Calculated properties

Q: What does optB86b-vdW give for diamond cubic Si (Fd-3m, No. 227)?
A: The longitudinal speed of sound is 8.71 km/s, the transverse speed of sound is 5.22 km/s and the Debye temperature is 627 K.
As measured, it has a longitudinal speed of sound of 9 km/s (anisotropic), a transverse speed of sound of 5.3 km/s (cubic) and a Debye temperature of 645 K (compiled low-temperature limit).